Computed values

tetragonal Ga2Te2Se in I41md, tetragonal; WC; computed band gap Eg 0.9 eV; vs measured: Ga2Te2Se (defect zincblende with ordered vacancy planes, F-43m): band gap 1.22 eV (optical transmission and reflectance)
CdPbSe2 in Pmc21; DFT-PBEsol; computed band gap Eg 1.1 eV
hexagonal V2GeN in P63/mmc, hexagonal, in the Ti2GeN lattice; DFT-PBEsol; mean density of states in a window of roughly ±0.2 eV centred on EF 0.985 states/eV per atom
CaCu in Cmcm; hybrid DFT (HSE06); mean density of states in a window of roughly ±0.2 eV centred on EF 0.455 states/eV per atom; avg. Fermi velocity vF 6.144 10⁵ m/s